DFT-HSE06 predicts that trigonal Zr3SSe5 (P3m1) has a theoretical direct band gap of 1.706 eV.
HSE12 gives triclinic AgTeO (P1) a theoretical direct band gap of 2.313 eV.
GW (G0W0@PBEsol) predicts that orthorhombic AlBP2 (Pmn2_1) has a theoretical direct band gap of 1.317 eV.
DFT-HSE06 gives tetragonal ordered Mg0.25Cd0.5Hg0.25Se (I-42m) (biaxially strained by +1.2% in the (001) plane) a theoretical direct band gap of 1.480 eV, an elastic strain energy of 1.140 meV per atom and a half-trace of the in-plane stress tensor (compression negative) of 0.532 GPa.
In the lab, BaSe3 (P-421m) shows a smallest direct gap of 1.7 eV (powder, optical absorption edge). optB88-vdW gives tetragonal BaSe3 (P-42_1m) a theoretical direct band gap of 1.105 eV.
DFT-HSE06 gives tetragonal ordered Sn0.125Ge0.25Si0.625 (P-42m) a theoretical direct band gap of 0.725 eV.
evGW0@PBEsol gives orthorhombic Sr2BaS3 (Immm) a theoretical direct band gap of 3.377 eV.
DFT-r2SCAN gives monoclinic ZnNa2GeSeS3 (Cm) a theoretical direct band gap of 1.712 eV.
MS2 gives InGa4P5 (R3m) (-1% uniaxial strain along [0001]) a theoretical direct band gap of 1.514 eV.
PBEsol0 predicts that AlB2N3 (I-4m2) has a theoretical direct band gap of 5.652 eV.
HISS+SOC gives orthorhombic VAlO4 (Cmcm) a theoretical direct band gap of 5.475 eV.
When unstrained SnS2 (P-3m1) is measured, the smallest direct gap is 2.88 eV (optical measurement). HSE06+D3(BJ) gives 2H-SnS2 (P-3m1) (+0.8% [11-20] uniaxial strain) a theoretical direct band gap of 2.760 eV.